{"compound": "NaLiTaNbO6", "space_group": "C2", "method": "MACE-MPA-0+D3(BJ) (machine-learned potential)", "volume [Å³/atom]": 13}
{"compound": "Ba2TiSnO6", "space_group": "P4/mmm", "method": "MACE-MPA-0 (machine-learned potential)", "volume [Å³/atom]": 14}
{"compound": "Ba2LaNbO6", "space_group": "C2/m", "method": "DFT-PBEsol", "volume [Å³/atom]": 16, "expt.": "volume = 16.10 Å³/atom (diffraction)"}
{"compound": "Hf2ZrAl", "space_group": "Pmm2", "method": "DFT-PBEsol", "volume [Å³/atom]": 20}
{"compound": "ScZrCu2Si4", "space_group": "P4mm", "method": "DFT-PBEsol", "volume [Å³/atom]": 15}
{"compound": "monoclinic germanium arsenide", "space_group": "C2/m", "method": "r²SCAN+D3(BJ)", "volume [Å³/atom]": 23}
{"compound": "2H-SnS2", "space_group": "P-3m1", "method": "PBE+D3(BJ)", "volume [Å³/atom]": 23}
{"compound": "Cd2ZnS2Se", "space_group": "P3m1", "method": "Stillinger-Weber (force field)", "volume [Å³/atom]": 24}
{"compound": "cubic barium stannate", "method": "DFT-r2SCAN", "volume [Å³/atom]": 14, "expt.": "volume = 13.87 Å³/atom (diffraction)"}
{"compound": "WPb2", "space_group": "P6222", "method": "PET-MAD-S 1.6 (machine-learned potential)", "volume [Å³/atom]": 22}
{"compound": "PbSnS2", "space_group": "Pmm2", "method": "PET-OMAD-S (machine-learned potential)", "volume [Å³/atom]": 25}
{"compound": "Mn3AlC", "space_group": "Pm-3m", "method": "DFT-PBEsol", "volume [Å³/atom]": 11}
{"compound": "In2Ga2P3As", "space_group": "Amm2", "method": "DFT-PBE", "volume [Å³/atom]": 24}
{"compound": "SrCa3Pd4In2", "space_group": "P1", "method": "DFT (LDA)", "volume [Å³/atom]": 22}
{"compound": "MgGe2O5", "space_group": "Cmcm", "method": "DFT-PBE", "volume [Å³/atom]": 11}
{"compound": "In4AsP3", "space_group": "P-43m", "method": "PBE+D3(BJ)", "volume [Å³/atom]": 26}
{"compound": "2H-niobium disulfide", "space_group": "P63/mmc", "method": "PBE+D3(BJ)", "volume [Å³/atom]": 19}
{"compound": "MgCd2Cl6", "space_group": "P-31m", "method": "vdW-DF-C09", "volume [Å³/atom]": 23}
{"compound": "Ge2Bi2Se2Te3", "space_group": "Cm", "method": "DFT (LDA)", "volume [Å³/atom]": 29}
{"compound": "In3GaP4", "space_group": "Cm", "method": "MACE-MPA-0 (machine-learned potential)", "volume [Å³/atom]": 25}
{"compound": "RbBSe3", "space_group": "P21/c", "method": "DFT (LDA)", "volume [Å³/atom]": 25, "expt.": "volume = 26.77 Å³/atom (diffraction)"}
{"compound": "YCo2Ni2B", "space_group": "C222", "method": "DFT-PBEsol", "volume [Å³/atom]": 12}
{"compound": "LuInAl2O6", "space_group": "R3", "method": "SevenNet-l3i5 (machine-learned potential)", "volume [Å³/atom]": 10}
{"compound": "Ga2NP", "space_group": "Pmn21", "method": "MACE-MPA-0 (machine-learned potential)", "volume [Å³/atom]": 16}
{"compound": "CNH6F", "space_group": "R3m", "method": "PET-OMat-S+D3(BJ) (machine-learned potential)", "volume [Å³/atom]": 8}
{"compound": "Hf2TiSiO8", "space_group": "I-4m2", "method": "DFT-PBEsol", "volume [Å³/atom]": 11}
{"compound": "rock-salt germanium selenide", "method": "r²SCAN+rVV10", "volume [Å³/atom]": 22, "expt.": "GeSe (Pnma): volume = 22.91 Å³/atom (diffraction)"}
{"compound": "Ti4AgCu", "space_group": "P4/mmm", "method": "MACE-MPA-0 (machine-learned potential)", "volume [Å³/atom]": 16}
{"compound": "NiZnSn2", "space_group": "P-3m1", "method": "DFT-PBEsol", "volume [Å³/atom]": 19}
{"compound": "chalcopyrite copper aluminum diselenide", "method": "PBE+D3(BJ)", "volume [Å³/atom]": 22, "expt.": "volume = 21.54 Å³/atom (diffraction)"}
{"compound": "tetragonal zirconium trialuminide", "method": "EAM (force field)", "volume [Å³/atom]": 18, "expt.": "volume = 17.26 Å³/atom (diffraction)"}
{"compound": "Ta3Fe", "space_group": "Fm-3m", "method": "RPBE", "volume [Å³/atom]": 16}